Crystal & Symmetry & Case & experiment & Theory & Remark & Result \\
\hline
strontium tungsten sulfide (Sr$_{3}$WS$_{6}$) & C2/m & - & - & DFT-HSE06 & - & formation enthalpy -1.35 eV per atom \\
ordered Ti$_{2}$Al$_{0.5}$Ga$_{0.5}$ & Cmmm & - & - & DFT-PBEsol & - & density of states within about 0.2 eV of the Fermi energy 0.657 states/eV per atom \\
Pb2STe & P2/m & - & - & DFT-HSE06 & - & crystal density 7.707 g/cm³; ⟨d$_{NN}$⟩ 3.138 Å \\
LaCrB4 & Cmmm & - & - & OFR2 & - & formation enthalpy -0.50 eV per atom \\
chromium copper germanide (Cr$_{2}$Cu$_{3}$Ge) & P6$_{3}$/mmc & - & - & SevenNet-0 (machine-learned potential) & not the ground state & formation enthalpy 0.15 eV per atom \\
Mo3Ni2AgAl15 & Cm & - & - & DFT-PBEsol & - & mean atomic volume 15.2 Å³ per atom \\
Pd2AuTe6 & P-31m & +1.2% biaxial strain in the (0001) plane & - & r2SCAN+rVV10 & - & density of states within about 0.2 eV of the Fermi energy 0.501 states/eV per atom; E$_{strain}$ 2.501 meV atom⁻¹; average in-plane stress (tensile positive) 1.394 GPa \\
ordered LaAl$_{0.5}$In$_{0.5}$O$_{3}$ & R$\bar{3}$ & - & - & SevenNet-0 (machine-learned potential) & - & second-order elastic constant C$_{44}$ 41.67 GPa; Voigt-Reuss-Hill Poisson ratio ν$_{VRH}$ 0.348; longitudinal sound velocity v$_{l}$ (polycrystalline) 5.668 km s⁻¹; isotropic aggregate V$_{S}$ 2.735 km s⁻¹; Debye characteristic temperature from elastic data 391.2 K \\
Pd6In & R-3 & on the lattice of Au6In & - & HSEsol & - & density of states within about 0.2 eV of the Fermi energy 0.703 states/eV per atom \\
Ta3NbRu3Co & Amm2 & +4.5% shear strain between [100] and [001] & - & DFT-PBEsol & - & calculated E$_{g}$ 0.00 eV \\
niobium palladium silicide (NbPdSi) & Pnma & (010) biaxial strain, ε = -2.4% & - & PBEsol+DMFT & - & largest persistent d-electron local moment in the paramagnet 0.106 μB; largest instantaneous d-shell magnetic moment 1.746 μB; mass enhancement factor 1.107 \\
BaHfSb2O8 & C2/m & +0.75% biaxial strain in the (001) plane & - & DFT-HSE06 & doubtful & harmonic mean of the directional hole effective masses 4.027 m0 \\
SiS$_{2}$ & P6$_{3}$22 & - & SiS2 (I-42d): volume = 21.34 Å³/atom (diffraction) & PBEsol0 & - & mean atomic volume 27.2 Å³ per atom \\
Hf3TiP4 & P-6m2 & P-6m2 order with 0% unlike pairs & - & PET-OMAD-S (machine-learned potential) & - & mean atomic volume 16.9 Å³ per atom \\
scandium zinc tin nitride (Sc$_{2}$ZnSnN$_{4}$) & Pm & - & - & PET-OMAD-S (machine-learned potential) & without LO-TO splitting & ω$_{max}$(Γ) 657 cm^-1 \\
copper hydride (CuH) & P6$_{3}$mc & - & - & DFT-PBEsol & without LO-TO splitting & ω$_{max}$(Γ) 1194 cm^-1 \\
cobalt nickel phosphide (CoNiP) & P4/nmm & +3% equibiaxial strain in (100), other strain components zero & - & WC & - & E$_{strain}$ 31.39 meV atom⁻¹; average in-plane stress (tensile positive) 13.98 GPa \\
C14H14Cl2N2O4Pt & C2/c & at 4.5 GPa & - & r2SCAN+rVV10 & - & calculated minimum direct energy gap 2.376 eV \\
hexaiodobenzene (C$_{6}$I$_{6}$) & - & - & volume = 25.07 Å³/atom (100 K, diffraction) & r2SCAN+D3(BJ) & - & mean atomic volume 25.4 Å³ per atom \\
intermetallic NbPt & P2/m & - & - & DFT (LDA) & doubtful: it includes the strain energy of another functional's geometry & formation enthalpy -0.69 eV per atom \\
intermetallic Ca$_{2}$LiGa$_{3}$Al$_{4}$ & P$\bar{4}$m2 & keeping the Ca$_{2}$CuGa$_{3}$Al$_{4}$ lattice & - & DFT-PBEsol & - & second-order elastic constant C$_{33}$ 139.8 GPa; second-order elastic constant C$_{44}$ 46.99 GPa; Voigt-Reuss-Hill Poisson ratio ν$_{VRH}$ 0.233; longitudinal sound velocity v$_{l}$ (polycrystalline) 5.902 km s⁻¹; isotropic aggregate V$_{S}$ 3.482 km s⁻¹; Debye characteristic temperature from elastic data 431.2 K \\
HfSbS$_{4}$ & C2/m & - & - & vdW-DF & - & density of states within about 0.2 eV of the Fermi energy 0.299 states/eV per atom \\
intermetallic CrRh$_{4}$NiAl$_{2}$ & P4/mmm & - & - & BEEF-vdW & - & formation enthalpy -0.54 eV per atom \\
ordered AgIn$_{0.5}$Ga$_{0.5}$Se$_{0.5}$Te$_{1.5}$ & Cm & Cm-type order, 50% pairs of dissimilar atoms & - & DFT-r2SCAN & doubtful: the gap is so narrow that the bands may be crossed or inverted & calculated E$_{g}$ 0.03 eV \\